DFT results

formula & space group & case & method & remark & result & measured \\
\hline
P1 S1 Y1 Zn1 & P3m1, no. 156 & - & DFT-r2SCAN & - & volume per atom 22 Å³ per atom & - \\
C1 N2 O2 Yb2 & P$\bar{3}$m1, no. 164 & - & DFT-r2SCAN & - & volume per atom 13 Å³ per atom & - \\
BiAlTeO6 & P-31c & - & DFT-HSE06 & - & net spin moment 0.0 μB/atom & - \\
Br2 H6 N2 Sn1 & C2, no. 5 & - & r2SCAN+rVV10 & - & net spin moment 0.0 μB/atom & - \\
Pd1 S1 Se1 & P2$_1$2$_1$2$_1$, no. 19 & - & r2SCAN+rVV10 & - & volume per atom 21 Å³ per atom & - \\
Li6 O7 Si2 & P$\bar{4}$2$_1$m, no. 113 & - & r2SCAN, of the electrons alone, at long wavelengths & - & index of refraction (n) 1.601; refractive index anisotropy (Δn) 0.007 & - \\
Be1 F3 Li1 & P$\bar{4}$2$_1$c, no. 114 & - & r2SCAN+rVV10 & without LO-TO splitting & highest phonon wavenumber at q = 0 (without LO–TO splitting) 972 cm^-1 & - \\
La1 Pd2 Pt1 & P4/mmm, no. 123 & - & DFT-r2SCAN & - & bulk resistivity at room temperature 9 micro-ohm cm & - \\
La2CdO2Se2 & P42/nmc & - & DFT-r2SCAN & - & static dielectric constant ε$_0$ 18 & - \\
Nb2 O6 Sn1 & R3, no. 146 & - & DFT-r2SCAN & - & density 5.31 g/cm³; formation energy ΔE$_{cp}$ relative to the most competing phases 29 meV atom⁻¹; crystal binding energy relative to isolated atoms 6.24 eV/atom & - \\
CaZnF4 & I41/a & - & r2SCAN+rVV10 & - & density 4.03 g/cm³; formation energy ΔE$_{cp}$ relative to the most competing phases 14 meV atom⁻¹; crystal binding energy relative to isolated atoms 4.68 eV/atom & - \\
B1 O3 Tl3 & P6$_3$/m, no. 176 & - & DFT-r2SCAN & - & highest hole effective mass in any crystal direction 1.39 m_e; vertical energy spacing from the valence band edge to the next band below 1.21 eV; smallest vertical gap to the next band up among states near the conduction band edge 0.18 eV; minimum VB1–VB2 splitting over states near the VBM 0.93 eV; abs(E$_c$↑ − E$_c$↓) 0.00 eV; energy separation between the VBM and the opposite-spin valence band edge 0.00 eV & - \\
Ca1 I1 P1 & P2$_1$/m, no. 11 & - & rev-vdW-DF2 & - & ΔH$_f$ -1.2 eV/atom & - \\
Pb3MgNb2O9 & Cmmm & gap: HSE06, wavelength: 589, thickness: 500 & PBE with spin-orbit coupling, by independent particles and with the shift to HSE06's gap & - & ε$_∞$ (IPA+SOC) 6.88 & - \\
Ag1 Bi1 I4 & P2/m, no. 10 & - & r2SCAN+D4 & - & net spin moment 0.0 μB/atom & - \\
Ac1 Ga1 O1 & Cmcm, no. 63 & - & r2SCAN+rVV10, from the optical spectrum & - & ħω_p (Drude) 3.88 eV & - \\
Si1 Ta1 W1 & P$\bar{6}$2m, no. 189 & - & DFT-PBE & - & net spin moment 0.0 μB/atom & - \\
F6 Hg3 Sn1 & P$\bar{1}$, no. 2 & - & r2SCAN+rVV10 & - & volume per atom 17 Å³ per atom & - \\
Th2TcAl3 & R-3m & - & phonons alone in PBEsol, at 300 K & - & electronic mean free path ℓ at T = 300 K 5.6 nm & - \\
PbY2O2 & I4/mmm & - & r2SCAN, from the optical spectrum & - & ħω_p (Drude) 4.94 eV & - \\
Rb4WRe2O12 & C2 & - & HSE06, on the structure from r2SCAN & - & optical dielectric constant ε$_∞$ calculated with HSE06 2.38 & - \\
cubic perovskite SrThO$_3$ & - & - & r2SCAN+rVV10 & - & net spin moment 0.0 μB/atom & - \\
Cs1 P1 Sn1 & P3m1, no. 156 & - & optB88-vdW & - & density 4.59 g/cm³ & - \\
As1 Hf2 Rb1 S3 & Cm, no. 8 & gap: HSE06, wavelength: 589, thickness: 500 & r2SCAN+rVV10 with independent particles and HSE06's gap, where absorption reaches 1 per μm & - & photon energy at α = 1 × 10⁴ cm⁻¹ 0.81 eV & - \\
Mg1 O3 Ti2 & R$\bar{3}$m, no. 166 & - & DFT-r2SCAN & - & B$_0$ 223 GPa; modulus of rigidity 175 GPa; Young's modulus E 416 GPa & - \\
Ge1 Li2 O5 Ti1 & P1, no. 1 & gap: G0W0 & the Bethe-Salpeter equation (on r2SCAN's bands) & - & Bethe-Salpeter binding energy E$_b$ of the first singlet exciton 2.292 eV; splitting between the lowest singlet and the lowest bright exciton 799 meV; energy difference ΔE between the first non-dark singlet state and the lowest singlet state 0.000 meV; total oscillator strength f$_{tot}$ of the first bright exciton 0.11 per nm³; first bright exciton's oscillator strength in its most strongly absorbed polarisation 0.3 per nm³; exciton singlet–triplet splitting 187.0 meV & - \\
LuSI & Pmmn & - & DD-r2SCANH with spin-orbit coupling & - & smallest vertical gap relative to the band gap E$_g$, both from DD-r2SCANH 0.00 eV & - \\
Nb6 O1 Sr1 & P4/nmm, no. 129 & - & r2SCAN+rVV10 & - & net spin moment 0.0 μB/atom & - \\
Ga2 Li1 Pt1 & Fm$\bar{3}$m, no. 225 & - & DFT-r2SCAN & - & volume per atom 14 Å³ per atom & volume 13.87 Å³/atom (diffraction) \\
titanite-type CaAlTaO$_5$ & - & - & a calculation of effective masses (r2SCAN on HSE06's structure, without spin-orbit coupling) & - & ⟨m$_h$*⟩ 3.01 m_e; electron DOS mass 1.95 m_e; lightest principal electron mass 0.56 m_e; effective electron mass m$_n$* in the direction of largest mass 3.53 m_e; energy of the next band above the CBM at the same k-point, relative to the CBM 0.23 eV; hole density-of-states effective mass 5.03 m_e & - \\
I5 Ir1 Y4 & C2/m, no. 12 & - & r2SCAN+rVV10 & - & spin polarization P of the electric current (P < 0 for minority spin) -2 %; root mean square Fermi velocity 2.50 10⁵ m/s; minimum plasma energy ħω_p over all directions 0.51 eV; ρλ product 105.9 10⁻¹⁶ Ω m²; ρ × λ (best axis) 46.3 10⁻¹⁶ Ω m²; highest ρλ among the transport axes 355.4 10⁻¹⁶ Ω m² & - \\
Na2 O4 Sn1 Zn1 & P2/m, no. 10 & - & DD-r2SCANH with spin-orbit coupling & - & smallest vertical gap relative to the band gap E$_g$, both from DD-r2SCANH 0.02 eV & - \\